First-principles data

With SevenNet-l3i5 (machine-learned potential), we obtain for Tl4GeBi2S in I-42m, #121 a min. optical phonon freq. at Γ (imag. as negative) of 15.64 cm^-1. With HSE, we obtain for fluorite-type PtSn2 in Fm-3m, #225 ((110) plane strained biaxially by +1.2%) a min. optical phonon freq. at Γ (imag. as negative) of 119.6 cm^-1. Calculations on 2H delafossite copper(I) gallium oxide with GGA-PBEsol yield a min. optical phonon freq. at Γ (imag. as negative) of 52.26 cm^-1, an isotropic average of the lattice thermal conductivity tensor at room temperature of 27.99 W/mK, a lattice thermal conductivity κ⊥ (normal to c) at room temperature of 20.69 W/mK, a c-axis phonon thermal conductivity κph at room temperature of 42.60 W/mK and a κl,avg (300 K, no isotope scattering) of 28.57 W/mK. With PET-MAD-S 1.6 (machine-learned potential), we obtain for Ra2CdSeO6 in Fm-3m, #225 a min. optical phonon freq. at Γ (imag. as negative) of 107.1 cm^-1. Calculations on CsKLuInCl6 in R3 (on the lattice of CsKScInCl6) with GGA-PBEsol yield a min. optical phonon freq. at Γ (imag. as negative) of 35.25 cm^-1, a mean electronic dielectric constant ε∞ of 3.289, a long-wavelength refractive index n∞ averaged over polarisation directions of 1.813 and a birefringence (ne − no) of -0.034. With MACE-MPA-0+D3(BJ) (machine-learned potential), we obtain for ScTaO4 in Pnc2 a min. optical phonon freq. at Γ (imag. as negative) of 126.5 cm^-1. Calculations on KMg4Sb3 in R-3m, #166 ((0001) plane strained biaxially by +2%) with r²SCAN yield a min. optical phonon freq. at Γ (imag. as negative) of 49.68 cm^-1. With HSE, we obtain for Ti2GaN in R-3m (+2.25% shear strain between [1-100] and [0001]) a min. optical phonon freq. at Γ (imag. as negative) of 125.7 cm^-1. Calculations on Li3Ga in Fm-3m, #225 ((110) plane strained biaxially by -1.2%) with GGA-PBEsol yield a min. optical phonon freq. at Γ (imag. as negative) of 208.6 cm^-1. Calculations on Hf4N in Pm-3m (-0.75% uniaxial strain along [001]) with HSE yield a min. optical phonon freq. at Γ (imag. as negative) of 83.43 cm^-1. With MACE-MPA-0 (machine-learned potential), we obtain for Cu3AsS4 in I-42m a min. optical phonon freq. at Γ (imag. as negative) of 77.98 cm^-1. Calculations on 3R-tungsten disulphide in R3m, #160 ((0001) plane strained biaxially by +1.5%) with rev-vdW-DF2 yield a min. optical phonon freq. at Γ (imag. as negative) of 286.5 cm^-1, an isotropic average of the lattice thermal conductivity tensor at room temperature of 107.1 W/mK, a lattice thermal conductivity κ⊥ (normal to c) at room temperature of 158.9 W/mK, a c-axis phonon thermal conductivity κph at room temperature of 3.424 W/mK and a κl,avg (300 K, no isotope scattering) of 144.6 W/mK. In the lab, unstrained WS2 (P63/mmc) shows a thermal conductivity of 53 W/(m K) (bilayer), a thermal conductivity of 124 W/(m K) (in the basal plane, 295 K) and a thermal conductivity of 1.7 W/(m K) (along c, 295 K). Calculations on bismuth sulfide bromide (BiSBr) in P21/m, #11 ((100) plane strained biaxially by +1.6%) with DFT-LDA yield a min. optical phonon freq. at Γ (imag. as negative) of 37.77 cm^-1. With GGA-PBEsol, we obtain for Sr2AuBiO6 in C2/m, #12 ((010) plane strained biaxially by +1.6%) a min. optical phonon freq. at Γ (imag. as negative) of 75.03 cm^-1, a mean electronic dielectric constant ε∞ of 5.511 and a long-wavelength refractive index n∞ averaged over polarisation directions of 2.348. Calculations on ordered Sn0.5Ge0.5S2 in I-4, #82 (+4.5% (100) biaxial strain, out-of-plane dimension fixed) with PET-OMAD-S (machine-learned potential) yield a min. optical phonon freq. at Γ (imag. as negative) of 62.22 cm^-1. Calculations on Ti3WAl2 in P-3m1 with r²SCAN yield a min. optical phonon freq. at Γ (imag. as negative) of 140.5 cm^-1. Calculations on Pt4Ag in I4/m (on the lattice of Pt4Cu) with HSE yield a min. optical phonon freq. at Γ (imag. as negative) of 118.1 cm^-1. Calculations on Ag2Pb2S3 in C2/m, #12 with GGA-PBEsol yield a min. optical phonon freq. at Γ (imag. as negative) of -32.16 cm^-1. Calculations on AuCuIn4 in P4/mmm, #123 ((110) plane strained biaxially by -0.5%) with GGA-PBEsol yield a min. optical phonon freq. at Γ (imag. as negative) of 65.55 cm^-1. With r²SCAN, we obtain for BeCd2Te3 in P3m1, #156 ((0001) plane strained biaxially by +1.2%) a min. optical phonon freq. at Γ (imag. as negative) of 21.21 cm^-1, a mean electronic dielectric constant ε∞ of 7.314 and a long-wavelength refractive index n∞ averaged over polarisation directions of 2.704. Calculations on KCuO in I4/mmm, #139 ((001) plane strained biaxially by +3%) with SOGGA yield a min. optical phonon freq. at Γ (imag. as negative) of 66.59 cm^-1. With GGA-PBEsol, we obtain for BaFCl in P-6m2, #187 a min. optical phonon freq. at Γ (imag. as negative) of 94.66 cm^-1, an isotropic average of the lattice thermal conductivity tensor at room temperature of 1.536 W/mK, a c-axis phonon thermal conductivity κph at room temperature of 1.258 W/mK and a κl,avg (300 K, no isotope scattering) of 1.538 W/mK. With r²SCAN, we obtain for AgTaCl6 in R-3, #148 a min. optical phonon freq. at Γ (imag. as negative) of 47.58 cm^-1. Calculations on In3AlP3Sb in Pmm2, #25 ((100) plane strained biaxially by +1%) with HSE yield a min. optical phonon freq. at Γ (imag. as negative) of 64.46 cm^-1. With r²SCAN, we obtain for CaZn4Se4Te in Imm2, #44 (under +1.5% shear between [100] and [010]) a min. optical phonon freq. at Γ (imag. as negative) of 27.01 cm^-1, a mean electronic dielectric constant ε∞ of 6.107 and a long-wavelength refractive index n∞ averaged over polarisation directions of 2.471. With r²SCAN, we obtain for SrHOI in P63mc, #186 (at 6 gigapascals) a min. optical phonon freq. at Γ (imag. as negative) of 38.72 cm^-1, a mean electronic dielectric constant ε∞ of 3.522, a long-wavelength refractive index n∞ averaged over polarisation directions of 1.877 and a birefringence (ne − no) of -0.016. With GGA-PBEsol, we obtain for Zr5Ir in Cmmm, #65 a min. optical phonon freq. at Γ (imag. as negative) of 100.8 cm^-1. Calculations on SrMgPO4F in C2/c, #15 (at the lattice parameters of CaMgPO4F) with r²SCAN yield a min. optical phonon freq. at Γ (imag. as negative) of 39.18 cm^-1, a mean electronic dielectric constant ε∞ of 2.656 and a long-wavelength refractive index n∞ averaged over polarisation directions of 1.630. Calculations on SnPt2S4Se2 in P3m1, #156 (uniaxial strain ∥ [1-100]: +1.5%) with HSE06+D3(BJ) yield a min. optical phonon freq. at Γ (imag. as negative) of 31.79 cm^-1. Calculations on Ti3MoIr2 in Cmmm with HISS yield a min. optical phonon freq. at Γ (imag. as negative) of 124.5 cm^-1. Calculations on lonsdaleite elemental silicon (uniaxial strain ∥ [0001]: -1%) with modified Tersoff (force field) yield a min. optical phonon freq. at Γ (imag. as negative) of 180.1 cm^-1. With DFT-LDA, we obtain for Y3PS2 in Immm, #71 a min. optical phonon freq. at Γ (imag. as negative) of 119.6 cm^-1.